| Formula | Space group | System | Functional | Remark | Result | experiment |
|---|---|---|---|---|---|---|
| rhombohedral iron nickel fluoride (FeNiF6) | R-3 | 8 GPa | r²SCAN | - | average DOS within approximately ±0.2 eV of the Fermi level 0.237 states/eV per atom; spin polarization near the Fermi level 100 %; max. atomic spin moment ms 3.973 Bohr magnetons | - |
| Mg2ZnHgTe4 | Aem2 | - | GGA-PBEsol | - | directionally averaged hole effective mass (harmonic mean) 0.253 m_0; energy per atom referenced to the Pm atomic arrangement 0.745 meV per atom | - |
| triclinic C10Br22 | P-1 | - | HSE06+D3(BJ) | doubtful: the cells may differ in a second way, such as a distortion that only some of them made, so their differences needn't come from the stated change | bulk elastic modulus 11 GPa | - |
| monoclinic hafnium platinum sulfide (HfPtS4) | P2/m | - | r2SCAN+rVV10 | - | conduction-band effective mass 0.44 m_0 | - |
| tetragonal uranium copper germanide (UCu2Ge2) | P4/nmm | - | HSE | - | net magnetization 0.43 μ_B/atom | UCu2Ge2 (I4/mmm): saturation moment per atom 0.176 μB |
| orthorhombic intermetallic V2FeGa | Ama2 | - | WC | - | average DOS within approximately ±0.2 eV of the Fermi level 0.647 states/eV per atom | - |
| CdO | Fm-3m | - | SevenNet-l3i5 (machine-learned potential) | - | average volume per atom 13.7 Å³/atom | volume 12.94 Å³/atom (diffraction) |
| hexagonal hafnium magnesium gallium nitride (Hf4MgGaN2) | P-6m2 | - | GGA-PBEsol | - | average volume per atom 16.0 Å³/atom | - |
| trigonal lutetium copper mercury arsenide (LuCuHgAs2) | P3m1 | - | HSEsol | - | calculated electronic band gap 0.22 eV | - |
| Mg2Pb3S3Se2 | Imm2 | - | r²SCAN | - | E_f -0.96 eV atom⁻¹ | - |
| Sn2SSe3 | P3m1 | on the lattice of W2SSe3 | HSE06+D3(BJ) | - | calculated electronic band gap 0.00 eV | - |
| La2Co2CSi2 | C2/m | - | r²SCAN | - | mass per unit volume 6.245 g/cm3; average nearest-neighbor distance 2.192 angstrom; unit-cell edge length a 10.95 angstrom; b 3.964 angstrom; c-axis lattice parameter 7.092 angstrom; cell angle beta (conventional cell) 126.8 ° | - |
| tetragonal GeS2 | I-42d | (100) in-plane biaxial strain of +2%, no out-of-plane cell relaxation | HSE | - | calculated electronic band gap 3.81 eV | unstrained GeS2 (amorphous): optical gap 3.07 eV (298 K, Tauc gap) |
| triclinic Ag4SiGeS6 | P1 | - | r²SCAN | - | average volume per atom 21.6 Å³/atom | - |
| trigonal Cd2Zn4Se3Te3 | P3m1 | - | GGA-PBEsol | - | lowest zone-center optical phonon frequency (negative if imaginary) 22.52 cm⁻¹ | - |
| rhombohedral Sc2S2Se | R-3m | - | HSE06+D3 | - | average volume per atom 22.8 Å³/atom | - |